Calculated properties

zincblende CdS by LDA → bulk modulus B0 78 GPa; vs experiment: CdS (hexagonal, P63mc): bulk modulus 59 GPa (293 K, polycrystal average from single-crystal data)
BaMnSn2 in I4/mmm by PET-OMat-S (machine-learned potential) → bulk modulus B0 31 GPa
tetragonal ordered Na₂S₀.₅Se₀.₅ in P4/mmm, (001) biaxial strain, ε = +1% by LDA → average volume per atom 23.5 Å³ per atom
tetragonal FeAsP in P4₁2₁2 by PBE → average volume per atom 16.1 Å³ per atom
rhombohedral ordered In₀.₅GaAl₀.₅Se₃ in R3, (0001) biaxial strain, ε = -1.6% by PBEsol → average volume per atom 21.6 Å³ per atom
orthorhombic ordered Sn₀.₂₅Ge₀.₁₂₅Si₀.₆₂₅ in Cmm2 by MACE-MPA-0 (machine-learned potential) → average volume per atom 24.2 Å³ per atom
monoclinic Fe₆Co₂PtNi₃ in Pm by SevenNet-0 (machine-learned potential) → formation energy -0.06 eV/atom
monoclinic MgZn₄CdTe₆ in C2 by PBE (remark: doubtful: it includes the strain energy of another functional's geometry) → formation energy -0.52 eV/atom
monoclinic ordered Mg₀.₂₅Zn₀.₇₅O in Pm, +1.5% shear, axes [001] and [100] by rigid-ion Morse (force field) → E_strain 0.345 meV atom⁻¹, shear stress 0.630 GPa
rhombohedral Sb in R-3m, -0.75% uniaxial strain along [1-100] by SevenNet-l3i5 (machine-learned potential) → average volume per atom 32.0 Å³ per atom; vs experiment: unstrained Sb (R-3m): volume 30.20 Å³/atom (diffraction)
ScInN2 in Pmm2, +1.5% biaxial strain in the (001) plane, other dimensions held by SCAN → conduction-band effective mass 0.20 m0
orthorhombic Hf₄CN₃ in Cmmm, +1% (001) biaxial strain, out-of-plane dimension fixed by PBE → N(E) within ~0.2 eV of EF 0.278 states/eV per atom, E_strain 4.512 meV atom⁻¹, average in-plane normal stress (+ tensile, − compressive) 5.872 GPa
monoclinic Zn₂Al₅ in C2/m, +3% (001) biaxial strain, out-of-plane dimension fixed by PBE (remark: doubtful) → E_strain 13.73 meV atom⁻¹
orthorhombic MgCd₂STe₂ in Imm2, +3% (100) biaxial strain, out-of-plane dimension fixed by PBE (remark: doubtful) → static dielectric constant 12.0
hexagonal Rh₅B₄ in P6₃/mmc, at 4 GPa by PBEsol → average volume per atom 10.5 Å³ per atom; vs experiment: Rh5B4 (P63/mmc) at ambient pressure: volume 10.72 Å³/atom (diffraction)
cubic LaCuO₃ in Pm-3m, relaxed from P4/mmm by WC → N(E) within ~0.2 eV of EF 0.226 states/eV per atom
orthorhombic WHfV₂O₈ in Cmmm by PET-OMat-S (machine-learned potential) → softest optical mode frequency at q = 0 (negative if unstable) 58.38 cm^-1
hexagonal RuAl in P-6m2 by PBEsol → calculated bandgap energy 0.00 eV; vs experiment: RuAl (Pm-3m): band gap 0 eV (metallic, no gap)
PdNi2 in P-3m1 by PBEsol → elastic tensor component C13 133.9 GPa, elastic tensor component C33 368.4 GPa, elastic tensor component C44 82.08 GPa, ħω_p (directional average) 6.463 eV, intraband plasma frequency ωp (E ∥ ab) 6.640 eV, c-axis Drude plasma frequency 6.093 eV
orthorhombic AgCdVO₄ in Pnma, -3.6% [001] uniaxial strain, lateral dimensions fixed by PBE+U → calculated bandgap energy 1.87 eV
trigonal LuYAl₂O₆ in P-3m1 by PBEsol → softest optical mode frequency at q = 0 (negative if unstable) 96.18 cm^-1
Co2Ni2As3P in Pmm2, at 20 GPa by PBEsol → N(E) within ~0.2 eV of EF 0.541 states/eV per atom
HgMgS2 in P3m1 by PBE+D3(BJ) → bulk modulus B0 58 GPa
orthorhombic HfGeTe₄ in Cmc2₁, (010) biaxial strain, ε = +1.5% by PBE+D3(BJ) → E_strain 3.004 meV atom⁻¹, average in-plane normal stress (+ tensile, − compressive) 1.236 GPa